First-principles data

InGa₇Se₇S (P3m1, no. 156), uniaxial ε_[112̄0] = +2%, ε_⊥ = 0 by PBE+D3(BJ) -> computed band-gap energy 0.60 eV
γ-Si₃N₄ (Fd3̄m, no. 227) by MS2 -> computed band-gap energy 3.81 eV; vs experiment: band gap 4.8 eV (cubic spinel, powder, soft X-ray absorption and emission spectroscopy)
Ga2AlB3N6 (Amm2), at 3 GPa by HSE06@PBE -> computed band-gap energy 3.60 eV
YAgO₂ (P6₃/mmc, no. 194) by HSE03 -> computed band-gap energy 3.56 eV
Tl₂SrPbI₆ (C2/m, no. 12), under biaxial strain of -4.5% in the (001) plane by r²SCAN -> computed band-gap energy 2.85 eV
Hf3SiO8 (C2/m) by GLLB-SC -> computed band-gap energy 5.54 eV
BaHgF4 (R-3m) by GW (G0W0@PBE) -> computed band-gap energy 4.36 eV
Ti₂InN MAX phase by PBE+SOC -> computed band-gap energy 0.00 eV; vs experiment: band gap 0 eV (Cr2AlC type, a metal, no gap)
SrYPt₄C₄ (F222, no. 22) by GGA-PBE -> computed band-gap energy 0.00 eV
InGa3O6 (R3), -2.4% biaxial strain in the (0001) plane by GGA-PBE -> computed band-gap energy 2.44 eV; vs experiment: (In0.25Ga0.75)2O3 (alloy): band gap 4.55 eV (PLD film)
HfTaVC₂ (R3m, no. 160) by SCAN -> computed band-gap energy 0.00 eV
Cd₂SnGeO₆ (R3, no. 146) by HSE06@PBE -> computed band-gap energy 2.50 eV
SbGa₃AlP₅ (R3m, no. 160) by GGA-PBEsol -> computed band-gap energy 0.00 eV
Li₂ZrTeO₆ (R3, no. 146) by PBE0 -> computed band-gap energy 5.32 eV; vs experiment: band gap 4.08 eV
ZrTiO4 (Pc), -3.6% biaxial strain in the (010) plane by LDA -> computed band-gap energy 2.69 eV; vs experiment: unstrained ZrTiO4 (alloy, Pbcn): band gap 3.65 eV (diffuse reflectance at room temperature)
Co₃PtSi₄ (R3, no. 146), at p = 4 GPa by LDA -> computed band-gap energy 0.00 eV
Zr₄WC₅ (R3̄m, no. 166), +2% equibiaxial strain in (0001), other strain components zero by r²SCAN -> computed band-gap energy 0.00 eV
NaGaSSe (P3m1, no. 156), fixed InGaSSe cell by vdW-DF-cx -> computed band-gap energy 0.00 eV
beta-SnSe by r²SCAN -> computed band-gap energy 0.37 eV; vs experiment: SnSe (B29, Pnma): band gap 0.88 eV
cinnabar CdTe, fixed HgTe cell by r²SCAN (remark: doubtful) -> computed band-gap energy 0.39 eV; vs experiment: CdTe (F-43m): band gap 1.4 eV (p-type electrode)
TlSbSTe (Pmm2, no. 25) by SCAN -> computed band-gap energy 0.00 eV
AlBN₂ (Pmmn, no. 59), at p = 6 GPa by GW (G0W0@PBE) -> computed band-gap energy 4.29 eV
CdSe (P6₃mc, no. 186), fixed CdS cell by HSE06@PBE -> computed band-gap energy 1.80 eV; vs experiment: unstrained CdSe (α, P63mc): band gap 1.74 eV (298 K)
Cd2LiGe (F-43m), at 3 GPa by GGA-PBE -> computed band-gap energy 0.00 eV